crystal	symmetry	case	experiment	method	remark	result
monoclinic Cs2 Ge2 O15 Rb2 Si2 Ta2	C2	-	-	r²SCAN	-	volumetric mass density 4.89 g/cm^3; atomization energy per atom 5.69 eV/atom
rhombohedral B4 Bi1 O12 Sc3	R3	-	-	r²SCAN	-	magnetization M 0.00 μ_B/atom
monoclinic Al1 Co3 Nb20 Pt6	P2/m	-	-	r²SCAN	-	largest atom-resolved magnetic moment 1.56 μ_B; lowest energy among non-FM spin configurations, referenced to FM -13 meV per magnetic atom
monoclinic Ba3 Cu8 K1 S8	Pm	-	-	r²SCAN	-	volumetric mass density 5.14 g/cm^3; decomposition energy ΔEd (compound minus competing phases) 8 meV atom⁻¹; atomization energy per atom 4.11 eV/atom; density of states at the Fermi energy 0.27 per eV per atom
chalcopyrite BeSiSb2 (101) surface	I-42d	-	-	r2SCAN+rVV10	-	γ_surf 0.95 J/m²
monoclinic Cu1 N2 O6	P21/c	-	-	r2SCAN+U+rVV10	-	shear modulus G 8 GPa; Young's modulus (Y) 21 GPa
CdP2H	P2/c	-	-	r²SCAN	-	theoretical band gap 1.71 eV
orthorhombic Al1 N1	Pbca	-	Al1 N1 (P63mc): volume 10.43 Å³/atom (diffraction)	r²SCAN	-	volume per atom 10.8 Å^3/atom
triclinic B4 Cs1 O10 Tl3 Zn2	P-1	-	-	r²SCAN	-	percentage area of the main crystallographic form in the equilibrium habit 71 %; particle flatness (Wulff model) 4.24; equilibrium crystal shape (ECS) elongation 1.5; E_f of a 5 nm nanoparticle -1.937 eV/atom
Sn3Si	I-42d	-	-	r²SCAN	-	enthalpy of formation 0.09 eV/atom
trigonal H6Si2C2O3	P321	-	-	HSE06+D3	-	enthalpy of formation -1.17 eV/atom
orthorhombic Ba1 Ca2 O7 Ru2 (001) surface	Cmc21	-	-	r2SCAN+rVV10	-	γ_surf 1.35 J/m²
hexagonal Cu1 O3 Sc1	P63/mmc	-	-	r2SCAN+U	-	volume per atom 10.7 Å^3/atom
orthorhombic Ca1 Gd1 O8 Sc4 (011) surface	Pmn21	-	-	r²SCAN	-	γ_surf 1.34 J/m²
cubic F6 In1 Ta1	Ia-3	-	-	r²SCAN	-	shear modulus G 6 GPa; Young's modulus (Y) 15 GPa
La17CmO24Cl6	P2/m	-	-	HSE	-	theoretical band gap 3.04 eV
monoclinic Cr4 O13 Rb2	P21/c	-	-	HSE	-	theoretical band gap 3.29 eV
Ra2PO2N2H	Pnma	-	-	r2SCAN+rVV10	-	bulk modulus B 77 GPa
tetragonal Ba3 O9 Ra1 Sr1	P4/nmm	-	-	G₀W₀@r2SCAN	-	theoretical G0W0 band gap 4.73 eV
Be2BPN4	Pc	(001) surface	-	r²SCAN	may be polar	γ_surf 3.02 J/m²
monoclinic Bi10 Cu12 Gd1 S36 Sc1 Sr12	Pm	-	-	r²SCAN	-	shear modulus G 28 GPa; Young's modulus (Y) 72 GPa
orthorhombic As1 B1 W1	Cmcm	-	-	r²SCAN	-	magnetization M 0.00 μ_B/atom
Os2B	P63/mmc	-	-	r²SCAN	-	enthalpy of formation -0.13 eV/atom
cubic Ac3 O1 Tl1 (100) surface	Pm-3m	-	-	r2SCAN+rVV10	-	γ_surf 0.85 J/m²